1. chalcopyrite zinc germanium arsenide in I-42d, In on the Ge site, 1 in every 10 substituted: DFT (LDA) (remark: doubtful: it includes the strain energy of another functional's geometry) substitution energy 0.06 eV
2. monoclinic La2NbO8Ta in P2, Zr on the La site (site 1 of 2), 1 in every 4 substituted: DFT-HSE06 (remark: doubtful: it includes the strain energy of another functional's geometry) substitution energy 2.14 eV
3. monoclinic HfS8TiZr2 in Cm, neutral Hf-on-Zr antisite defect (site 2 of 2), vs. pure elements, 24 atoms/cell: r2SCAN+D3(BJ) ΔEf -0.05 eV
4. PtPd2Al in I4/mcm, (101) surface, 8.9 Å film: mBEEF average DOS within approximately ±0.2 eV of the Fermi level 0.580 states/eV per atom
5. orthorhombic In2MnO8Te in Cmmm: PBEsol+DMFT largest paramagnetic-state d-shell local moment at long times 3.005 μB, max. instantaneous d moment 3.198 μB
6. tetragonal Ga3In2N5 in I-4m2, neutral Cu interstitial, vs. pure elements, 50 atoms/cell: BEEF-vdW (remark: doubtful: it includes the strain energy of another functional's geometry) ΔEf 4.21 eV
7. tetragonal Ag2GeTe4Zn in I-4, Si on the Ge site, 1 in every 4 substituted: DFT-HSE06 computed max. energy gap near EF 1.028 eV, computed gap between the highest occupied and lowest unoccupied levels 1.028 eV
8. MgZn3O4 in Pmc21, N substituting for O (site 1 of 4), 6.25% N: DFT-r2SCAN computed max. energy gap near EF 0.680 eV, computed gap between the highest occupied and lowest unoccupied levels 0.626 eV; vs measured: MgZn3O4 (alloy, P63mc): band gap = 3.83 eV (film, optical absorption)